Computed values

[phonons alone in r²SCAN, at 300 K] Y2GaAl5 [P4/mmm], spin-orbit: if heavy: ρph(300 K) from r2SCAN with any SOC correction = 10.83 uOhm cm, electron λ_mfp (300 K, r2SCAN, any SOC correction applied) = 13.7 nm
[linear response in r²SCAN] ScZr3 [Pm-3m]: e-ph coupling parameter λ from the r²SCAN meta-GGA = 1.37
[r²SCAN+rVV10] NaGeTaO5 [C2/c]: average volume per atom = 12.6 Å^3/atom; vs experimental value: volume 12.84 Å³/atom (diffraction)
[r²SCAN, without spin-orbit coupling, over all directions] Ge4CO6 [F-43m]: effective mass of electrons = 0.39 m₀
[DFT-r2SCAN] TiTaO4 [P21/c]: compression modulus = 228 GPa
[DFT-r2SCAN] Li3CaY12O12N4 [Im-3m]: shear modulus of elasticity = 103 GPa, Young's modulus E = 253 GPa
[DFT-r2SCAN] ZnGeAsP [Cc]: formation energy from the elements = -0.26 eV/atom
[r²SCAN+rVV10] KSb3S5 [P21/c]: mass density = 3.95 g/cc, E_hull (compound itself excluded from the hull) = 6 meV atom⁻¹, E_coh = 3.31 eV/atom